## SnNb2Se4 in R-3m
r²SCAN+rVV10 results
density: 6.42 g/cm³
cohesive energy: 4.84 eV/atom
states at Fermi level: 0.626 per eV per atom

## chalcopyrite CdSnAs2
r²SCAN+rVV10 results
formation energy: -0.18 eV/atom
measured: formation enthalpy = -60.7 kJ/mol

## CsCrCl3 in I4/mcm
HSE06+D3 results
volume: 26.0 Å³/atom
measured: CsCrCl3 (P63mc): volume = 28.38 Å³/atom (diffraction)

## Mg2NCl in I-42d, No. 122
r²SCAN results
volume: 17.6 Å³/atom

## KCaAs in P4/nmm, No. 129
r²SCAN+rVV10 results
net magnetic moment: 0.00 μB/atom

## Ca2ScNbO6 in C2/m, No. 12
r²SCAN results
electronic permittivity: 4.52
lowest optical vibration at Γ: 61 cm⁻¹
highest vibration at Γ, with the longitudinal shift: 812 cm⁻¹
mean frequency of the polar vibrations: 80 cm⁻¹

## Hg2NbS2 in Cmc21, No. 36
r²SCAN+rVV10, for the best-conducting or the mean polarisation results
energy of the lowest plasmon for the best-conducting or the mean polarisation: 16.51 eV

## Bi2GeTeSe3 in R3m
r²SCAN+rVV10 results
volume: 28.3 Å³/atom

## AlICl6 in P21, No. 4
r²SCAN+D4 results
formation energy: -1.08 eV/atom

## RuRhSb2 in Pmn21, No. 31
r²SCAN+rVV10 results
net magnetic moment: 0.00 μB/atom

## Ca10V6O25 in P-6, No. 174
r²SCAN results
formation energy: -3.09 eV/atom

## TeS2 in P-3m1
r²SCAN, averaged at 300 K results
mean hole mass: 0.80 mₑ

## BrCl in P4122, No. 91
r²SCAN+D4 results
density: 3.11 g/cm³
energy above competing phases: 18 meV/atom

## CdZr(BO3)2 in R-3, No. 148
r²SCAN results
remark: without LO-TO splitting
highest zone-center phonon frequency: 1231 cm-1

## NbV2Sn in P42/mmc
r²SCAN+rVV10 results
net magnetic moment: 0.00 μB/atom

## CsPdCl3 in Pm-3m, No. 221
r²SCAN+rVV10 results
density: 4.67 g/cm³
cohesive energy: 3.26 eV/atom

## LiMn2CuAs2 in P42/nmc
r²SCAN results
mean electron effective mass: 1.23 m_e

## K2PdAs in Cmcm, No. 63
GGA-PBEsol results
volume: 27.1 Å³/atom

## AlI3 in P21/c
r²SCAN+rVV10 results
volume: 41.2 Å³/atom
measured: volume = 41.17 Å³/atom (diffraction)

## SnOF2 in Imma
rev-vdW-DF2 results
density: 4.80 g/cm³
energy above competing phases: 61 meV/atom
measured: SnOF2 (cubic): density = 4.77 g/cm³

## NaNbO2 in P-6m2, No. 187
r²SCAN results
mean electron effective mass: 1.37 m_e

## ZrCo3B2 in P6/mmm, No. 191
GGA-PBEsol results
formation energy: -0.64 eV/atom

## HfS2 in P63mc, temperature: 600, doping: 21
r²SCAN results
conductivity mass with 10²¹ electrons per cm³ at 600 K: 0.71 mₑ
complexity factor with 10²¹ electrons per cm³ at 600 K: 8.4
peak power factor with electrons at 600 K for 10 fs along the best axis: 127.5 μW/(cm K²)
conductivity mass with 10²¹ holes per cm³ at 600 K: 0.97 mₑ
complexity factor with 10²¹ holes per cm³ at 600 K: 2.8
peak power factor with holes at 600 K for 10 fs along the best axis: 40.3 μW/(cm K²)

## BaYbCdSb2 in Cmc21, No. 36
r²SCAN+rVV10 results
density: 6.87 g/cm³
energy above competing phases: -28 meV/atom
cohesive energy: 3.33 eV/atom
states at Fermi level: 0.26 per eV per atom

## NaInPb6 in P-6m2
linear response in PBEsol results
electron-phonon coupling λ: 1.01

## CaBeSi in I41md, No. 109
r²SCAN+rVV10 results
formation energy: -0.33 eV/atom

## K2O in P-3m1, No. 164
r²SCAN+rVV10 results
volume: 23.8 Å³/atom
measured: K2O (Fm-3m): volume = 22.22 Å³/atom (diffraction)

## InTeBr in P21/c, No. 14
r²SCAN+rVV10 results
density: 5.13 g/cm³
energy above competing phases: -10 meV/atom
cohesive energy: 2.90 eV/atom

## Ca3Au5 in P-62m, No. 189
GGA-PBE results
net magnetic moment: 0.00 μB/atom

## Cs2PtAu in P-3m1
r²SCAN+rVV10 results
net magnetic moment: 0.00 μB/atom

## SrIn2Cl4 in I-42d, No. 122
r²SCAN+rVV10 results
remark: without LO-TO splitting
highest zone-center phonon frequency: 194 cm-1

## La6B2N7 in C2/m, No. 12
a learned potential, harmonic, on a structure that the potential relaxed and DFT didn't results
lowest optical phonon at Γ (negative if imaginary) by a learned potential: 84 cm⁻¹
highest phonon at Γ without the LO shift by a learned potential: 1068 cm⁻¹
lowest phonon among the waves that double the cell (negative if imaginary) by a learned potential: 50 cm⁻¹
most imaginary phonon (negative, or 0 if there is none) by a learned potential: 0 cm⁻¹
top of the phonon spectrum by a learned potential: 1068 cm⁻¹
mean phonon frequency by a learned potential: 340 cm⁻¹